DFT results

| compound | space group | system | method | remark | result | experiment |
|---|---|---|---|---|---|---|
| L12 AuAg₃ | - | - | DFT (PBEsol) | - | cell length a 4.054 Å; mass density 12.97 g/cm³; average nearest-neighbour interatomic distance 2.867 Å | - |
| Ba2 Bi1 O6 Sc1 | P4/mmm | - | DFT-LDA | - | mean atomic volume 14.6 Å³ per atom | - |
| ordered AlSe₀.₇₅S₀.₂₅ | Cm | at the lattice parameters of Ga₄Se₃S | r2SCAN+D3(BJ) | doubtful | effective mass of electrons 0.44 m0 | - |
| Rb2NiTe2 | Immm | +4.5% shear strain between [100] and [010] | DFT (PBE) | - | strain energy E_s 2.949 meV/atom; σ_shear 0.602 GPa | - |
| Cd1 P1 Sr1 | P-6m2 | - | PET-OMat-S (machine-learned potential) | - | formation enthalpy -0.55 eV/atom | - |
| I1 Li1 O6 Pb2 | Fm-3m | - | DFT (PBE) | - | effective mass of electrons 0.88 m0 | - |
| moissanite-6H (SiC) | - | (0001) biaxial strain, ε_∥ = +4.5%, ε_⊥ = 0 | DFT (PBEsol) | - | effective mass of electrons 0.40 m0 | unstrained SiC (6H, P63mc): electron mass = 0.61 m_e |
| Si3TiO8 | Cmmm | - | AM05+U | - | theoretical minimum direct energy gap 2.028 eV | - |
| zincblende InAs | - | +1.5% [111] uniaxial strain | PET-OMat-S (machine-learned potential) | - | mean atomic volume 29.9 Å³ per atom | unstrained InAs (F-43m): volume = 27.79 Å³/atom (diffraction) |
| S1 Se1 Zr1 | - | freestanding sheet, under an in-plane biaxial strain of +0.5% | SevenNet-0 (machine-learned potential) | - | strain energy E_s 0.437 meV/atom; mean in-plane stress (σ_xx + σ_yy)/2 (negative in compression) 0.345 N/m | - |
| Hf2 N8 Si3 Zr1 | P1 | - | HSE06@PBE | - | theoretical minimum direct energy gap 4.002 eV | - |
| antiperovskite MnFe₃N | - | -3% [110] uniaxial strain, lateral dimensions fixed | DFT-LDA | - | total magnetic moment per atom 1.78 Bohr magnetons per atom | - |
| Co2 Fe2 Ni1 Pt1 | P4mm | biaxially strained by +1.2% in the (001) plane | SevenNet-0 (machine-learned potential) | - | mean atomic volume 12.2 Å³ per atom | - |
| antiperovskite Sc3InN | Pm-3m | - | DFT (PBEsol) | - | mean atomic volume 17.3 Å³ per atom | volume = 17.60 Å³/atom (diffraction) |
| In1 Sb1 Se3 | R3m | biaxially strained by +1.5% in the (0001) plane | GW (G0W0@PBE) | - | theoretical VBM–CBM gap 0.72 eV | unstrained In1 Sb1 Se3 (α, orthorhombic): band gap = 1.1 eV |
| ordered PbZr₀.₅Ti₀.₅O₃ | Amm2 | -1% [100] uniaxial strain | DFT (PBEsol) | - | strain energy E_s 0.660 meV/atom; longitudinal stress in uniaxial tension (+) or compression (−) -1.537 GPa | - |